1. ZrSe2 (P63mc), sheet, 2 layers: HSE12 calculated band gap 1.39 eV; vs measured: ZrSe2 (P-3m1): band gap 1.1 eV (film, doped, 1 layer, 300 K, ARPES)